First-principles data

With r2SCAN meta-GGA, we obtain for LaRu2Si2 (I4/mmm) an a-axis plasma energy of 3.4 eV and a c-axis plasma frequency of 5.5 eV. Calculations on Sc₅Sb₄Te (I4/m) with PBEsol + SOC yield a plasma frequency ωp of 3.4 eV, a vF,rms of 0.62 ×10⁶ m/s, a spin-summed Fermi-level DOS of 0.28 per eV per atom, a λ of 0.16, a transport e-ph coupling strength (λtr) of 0.19 and a median phonon energy weighted by α_tr²F(ω)/ω of 23 meV. With r2SCAN meta-GGA, we obtain for CaRh2B2 (Fddd) a plasma frequency ωp of 2.4 eV, a vF,rms of 0.45 ×10⁶ m/s, an ω_log of 25 meV, a root-mean-square phonon energy ħω_2 weighted by electron–phonon coupling of 37 meV, a λ⟨(ħω)²⟩ of 310 meV² and a phonon energy at which the cumulative electron-phonon coupling λ(ω) reaches half its total of 24 meV. Calculations on MoAl12 (Im-3) with r2SCAN meta-GGA yield a plasma frequency ωp of 3.8 eV, a vF,rms of 0.59 ×10⁶ m/s, a spin-summed Fermi-level DOS of 0.25 per eV per atom, a λ of 0.30, a transport e-ph coupling strength (λtr) of 0.29 and a median phonon energy weighted by α_tr²F(ω)/ω of 28 meV. Calculations on MgRhIr2 (Imm2) with r2SCAN meta-GGA yield a plasma frequency ωp of 5.6 eV, a vF,rms of 0.60 ×10⁶ m/s, an ω_log of 17 meV, a root-mean-square phonon energy ħω_2 weighted by electron–phonon coupling of 19 meV, a λ⟨(ħω)²⟩ of 94 meV² and a phonon energy at which the cumulative electron-phonon coupling λ(ω) reaches half its total of 17 meV. With r2SCAN meta-GGA, we obtain for Sc₄SeS₃ (Cmmm) a plasma frequency ωp of 4.0 eV, a vF,rms of 0.50 ×10⁶ m/s, an ω_log of 19 meV, a root-mean-square phonon energy ħω_2 weighted by electron–phonon coupling of 22 meV, a λ⟨(ħω)²⟩ of 250 meV² and a phonon energy at which the cumulative electron-phonon coupling λ(ω) reaches half its total of 18 meV. Calculations on Ca3Pd2Ga2 (Pbcm) with DFT (PBEsol) yield a plasma frequency ωp of 2.3 eV, a vF,rms of 0.31 ×10⁶ m/s, an ω_log of 12 meV, a root-mean-square phonon energy ħω_2 weighted by electron–phonon coupling of 15 meV, a λ⟨(ħω)²⟩ of 58 meV² and a phonon energy at which the cumulative electron-phonon coupling λ(ω) reaches half its total of 12 meV. With r2SCAN meta-GGA, we obtain for CoScC₂ (P4/nmm) a plasma frequency ωp of 2.8 eV, a vF,rms of 0.52 ×10⁶ m/s, a spin-summed Fermi-level DOS of 0.11 per eV per atom, a λ of 0.10, a transport e-ph coupling strength (λtr) of 0.10 and a median phonon energy weighted by α_tr²F(ω)/ω of 42 meV. Calculations on SnNb₂Ta (P4₂/mmc) with PBEsol + SOC yield a plasma frequency ωp of 3.2 eV, a vF,rms of 0.24 ×10⁶ m/s, an ω_log of 12 meV, a root-mean-square phonon energy ħω_2 weighted by electron–phonon coupling of 16 meV, a λ⟨(ħω)²⟩ of 330 meV² and a phonon energy at which the cumulative electron-phonon coupling λ(ω) reaches half its total of 13 meV. With r2SCAN meta-GGA, we obtain for Cu₂MgLa₂ (P4/mbm) an a-axis plasma energy of 3.4 eV and a c-axis plasma frequency of 3.4 eV. Calculations on MgB (R-3m) with r2SCAN meta-GGA yield an a-axis plasma energy of 6.2 eV and a c-axis plasma frequency of 4.9 eV. Calculations on SrNiSn3 (I4mm) with r2SCAN meta-GGA yield an a-axis plasma energy of 4.5 eV and a c-axis plasma frequency of 3.8 eV. With PBEsol + SOC, we obtain for iridium ditelluride (C2/m) a plasma frequency ωp of 2.1 eV, a vF,rms of 0.47 ×10⁶ m/s, an ω_log of 14 meV, a root-mean-square phonon energy ħω_2 weighted by electron–phonon coupling of 16 meV, a λ⟨(ħω)²⟩ of 28 meV² and a phonon energy at which the cumulative electron-phonon coupling λ(ω) reaches half its total of 14 meV. Experiment gives IrTe2 (P-3m1) a plasma energy of 4.84 eV (roughly, in the basal plane, at 300 K, by optical reflectance, on a single crystal). With r2SCAN meta-GGA, we obtain for Zn₂La (Imma) a plasma frequency ωp of 3.7 eV, a vF,rms of 0.35 ×10⁶ m/s, a spin-summed Fermi-level DOS of 0.93 per eV per atom, a λ of 0.99, a transport e-ph coupling strength (λtr) of 1.01 and a median phonon energy weighted by α_tr²F(ω)/ω of 9.2 meV. Calculations on PdRuP (F-43m) with r2SCAN meta-GGA yield a plasma frequency ωp of 6.3 eV, a vF,rms of 0.77 ×10⁶ m/s, a spin-summed Fermi-level DOS of 0.37 per eV per atom, a λ of 0.20, a transport e-ph coupling strength (λtr) of 0.20 and a median phonon energy weighted by α_tr²F(ω)/ω of 20 meV. With r2SCAN meta-GGA, we obtain for ditungsten carbide (Pbcn) a plasma frequency ωp of 5.1 eV, a vF,rms of 0.51 ×10⁶ m/s, a spin-summed Fermi-level DOS of 0.47 per eV per atom, a λ of 0.77, a transport e-ph coupling strength (λtr) of 0.77 and a median phonon energy weighted by α_tr²F(ω)/ω of 16 meV. With PBEsol + SOC, we obtain for IrCoCaSi₂ (I-4m2) a plasma frequency ωp of 4.1 eV, a vF,rms of 0.55 ×10⁶ m/s, an ω_log of 24 meV, a root-mean-square phonon energy ħω_2 weighted by electron–phonon coupling of 30 meV, a λ⟨(ħω)²⟩ of 180 meV² and a phonon energy at which the cumulative electron-phonon coupling λ(ω) reaches half its total of 24 meV. With r2SCAN meta-GGA, we obtain for Cu₂HfP₂ (P-3m1) an a-axis plasma energy of 2.4 eV and a c-axis plasma frequency of 2.9 eV. With r2SCAN meta-GGA, we obtain for AgPtPd₂ (Cmmm) an a-axis plasma energy of 5.8 eV, a plasma energy ħω_p in the b direction of 5.9 eV and a c-axis plasma frequency of 7.4 eV. Calculations on NiFe₂V (P4/mmm) with DFT (PBEsol) yield a Drude plasma energy ħω_p in the majority-spin channel of 2.3 eV, a majority-spin electron–phonon coupling constant λ of 0.14, an electron–phonon transport coupling constant λtr for majority-spin carriers of 0.19, a spin-resolved plasma frequency (minority channel) of 4.0 eV, a minority-spin density of states at the Fermi level of 0.51 per eV per atom and a λep (minority spin) of 0.50. With r2SCAN meta-GGA, we obtain for Ti₃C₂N (Immm) an a-axis plasma energy of 5.4 eV, a plasma energy ħω_p in the b direction of 5.7 eV and a c-axis plasma frequency of 5.1 eV. With r2SCAN meta-GGA, we obtain for AlHf₄C₂S (P-6m2) an a-axis plasma energy of 3.6 eV and a c-axis plasma frequency of 1.9 eV. Calculations on ZnRu₂Sc₃ (P4/mmm) with r2SCAN meta-GGA yield a plasma frequency ωp of 5.8 eV, a vF,rms of 0.59 ×10⁶ m/s, a spin-summed Fermi-level DOS of 0.62 per eV per atom, a λ of 0.35, a transport e-ph coupling strength (λtr) of 0.35 and a median phonon energy weighted by α_tr²F(ω)/ω of 15 meV. With PBEsol + SOC, we obtain for CuAuSn (I4/mmm) a plasma frequency ωp of 7.0 eV, a vF,rms of 1.04 ×10⁶ m/s, a spin-summed Fermi-level DOS of 0.31 per eV per atom, a λ of 0.45, a transport e-ph coupling strength (λtr) of 0.48 and a median phonon energy weighted by α_tr²F(ω)/ω of 7.1 meV. With PBEsol + SOC, we obtain for titanium diantimonide (I4/mcm) a plasma frequency ωp of 1.6 eV, a vF,rms of 0.33 ×10⁶ m/s, an ω_log of 16 meV, a root-mean-square phonon energy ħω_2 weighted by electron–phonon coupling of 20 meV, a λ⟨(ħω)²⟩ of 41 meV² and a phonon energy at which the cumulative electron-phonon coupling λ(ω) reaches half its total of 16 meV. With r2SCAN meta-GGA, we obtain for GaNb₄C₂ (R-3m) a plasma frequency ωp of 4.4 eV, a vF,rms of 0.49 ×10⁶ m/s, a spin-summed Fermi-level DOS of 0.45 per eV per atom, a λ of 0.46, a transport e-ph coupling strength (λtr) of 0.48 and a median phonon energy weighted by α_tr²F(ω)/ω of 22 meV. With r2SCAN meta-GGA, we obtain for MoZrSi (Pnma) an a-axis plasma energy of 3.3 eV, a plasma energy ħω_p in the b direction of 2.6 eV and a c-axis plasma frequency of 3.0 eV. With DFT (PBEsol), we obtain for Ti3P-type Nb₃Si (P4₂/n) an a-axis plasma energy of 2.1 eV and a c-axis plasma frequency of 2.1 eV. With r2SCAN meta-GGA, we obtain for Ir₇Mg₄As₆ (Im-3m) a plasma frequency ωp of 2.7 eV, a vF,rms of 0.35 ×10⁶ m/s, an ω_log of 12 meV, a root-mean-square phonon energy ħω_2 weighted by electron–phonon coupling of 15 meV, a λ⟨(ħω)²⟩ of 150 meV² and a phonon energy at which the cumulative electron-phonon coupling λ(ω) reaches half its total of 13 meV. With PBEsol + SOC, we obtain for CdI2-type palladium ditelluride a plasma frequency ωp of 5.3 eV, a vF,rms of 0.71 ×10⁶ m/s, a spin-summed Fermi-level DOS of 0.52 per eV per atom, a λ of 0.52, a transport e-ph coupling strength (λtr) of 0.53 and a median phonon energy weighted by α_tr²F(ω)/ω of 11 meV. When it is measured, the plasma energy is 4.5 eV (in the basal plane, 10 K, infrared reflectivity) and the electron–phonon coupling constant is 0.59 (polycrystal, by McMillan's formula, McMillan formula with mu* = 0.13). With r2SCAN meta-GGA, we obtain for Pb₃Li₈ (R-3m) a plasma frequency ωp of 4.0 eV, a vF,rms of 0.79 ×10⁶ m/s, an ω_log of 12 meV, a root-mean-square phonon energy ħω_2 weighted by electron–phonon coupling of 23 meV, a λ⟨(ħω)²⟩ of 160 meV² and a phonon energy at which the cumulative electron-phonon coupling λ(ω) reaches half its total of 7.8 meV. Calculations on B2 MgY (Pm-3m) with r2SCAN meta-GGA yield a plasma frequency ωp of 4.2 eV, a vF,rms of 0.39 ×10⁶ m/s, a spin-summed Fermi-level DOS of 1.23 per eV per atom, a λ of 0.38, a transport e-ph coupling strength (λtr) of 0.47 and a median phonon energy weighted by α_tr²F(ω)/ω of 12 meV.